Within HSE06 with spin-orbit coupling where it matters, averaged at 300 K, Ba2ZnN2 in I4/mmm is found to have an avg. mh* at the HSE06 level of 0.83 m_0.
WS2 in P63/mmc was studied in a calculation of masses (PBEsol's bands fitted to HSE06's, with spin-orbit coupling), where its avg. mh* at the HSE06 level equals 0.54 m_0, its HSE06 hole complexity factor equals 1, its m*_DOS,h (HSE06) equals 0.54 m_0, its smallest principal hole effective mass (HSE06) equals 0.47 m_0, its maximum effective mass of holes over all directions with the HSE06 hybrid functional equals 0.73 m_0 and its HSE06 minimum direct VB1–VB2 splitting near the VBM equals 0.85 eV. In the lab, WS2 (single-layer 2H, P63/mmc) shows a hole mass of 0.45 m_e (monolayer, doped, 85 K, ARPES).
Within HSE06 with spin-orbit coupling where it matters, averaged at 300 K, WMoTe4 in P-6m2 is found to have an avg. mh* at the HSE06 level of 0.61 m_0.
Within HSE06 with spin-orbit coupling where it matters, averaged at 300 K, Ba4ZnSn2WO12 in P4/mmm (carriers: holes) is found to have an avg. mh* at the HSE06 level of 0.69 m_0.
Within HSE06 with spin-orbit coupling where it matters, averaged at 300 K, Ra2ZnN2 in I4/mmm is found to have an avg. mh* at the HSE06 level of 0.81 m_0.
BaMg2Sb2 in I4/mmm (carriers: holes) was studied in a calculation of masses (PBEsol's bands fitted to HSE06's, with spin-orbit coupling), where its avg. mh* at the HSE06 level equals 0.51 m_0, its smallest principal hole effective mass (HSE06) equals 0.20 m_0, its maximum effective mass of holes over all directions with the HSE06 hybrid functional equals 2.18 m_0, its m*_DOS,h (HSE06) equals 1.05 m_0, its assured DOS mass md* for holes from HSE06 equals 1.05 m_0 and its HSE06 hole complexity factor equals 3.